Calculations on molybdenum vanadium sulfide (MoVS4) (space group P-6m2, #187) (uniaxial strain ε = -1% along [1-100]) with PBE+D3(BJ) yield an average lateral strain of 0.180 %.
With DFT (PBE), we obtain for AuScSbCl (space group R3m) (at 1.5 GPa) a V/N of 25.9 A^3/atom.
Calculations on titanium niobium aluminum carbide (Ti3Nb3Al2C4) (space group P3m1, #156) with MACE-MPA-0 (machine-learned potential) yield a formation energy per atom of -0.71 eV per atom.
With DFT (PBEsol), we obtain for BST50 (BaSrTi2O6) (space group P4mm, #99) (+1.5% (001) biaxial strain) a lowest optical-branch frequency at the BZ center (negative for an imaginary mode) of -192.1 1/cm, an average ε∞ of 6.530, a long-wavelength index of refraction (isotropic average) of 2.555 and an optical birefringence (extraordinary minus ordinary) of 0.002. Measurements on Ba0.5Sr0.5TiO3 (alloy, Pm-3m) find an electronic permittivity of 5.43 (298 K, square of refractive index, film deposited at 25% OMR, refractive index squared) and a refractive index of 2.45 (film, at 470 nm, 298 K).
Calculations on BC8 tin with MACE-MPA-0 (machine-learned potential) yield a V/N of 32.7 A^3/atom. In the lab, Sn (I41/amd) shows a volume of 27.06 Å³/atom (298 K, diffraction).
Calculations on zirconium nickel arsenide (Zr4Ni3As8) (space group P-4m2, #115) with DFT (PBE) yield a V/N of 17.3 A^3/atom.
With DFT (PBEsol), we obtain for molybdenum chromium silicide (MoCr2Si6) (space group C222, #21) (-0.5% (010) biaxial strain) a V/N of 12.2 A^3/atom.
With PBE0, we obtain for Cu2 S3 Se1 Sn1 Zn1 (space group C2, #5) (remark: doubtful: it includes the strain energy of another functional's geometry) an energy relative to the P1 ordering with 50% unlike pairs of 0.642 meV atom⁻¹.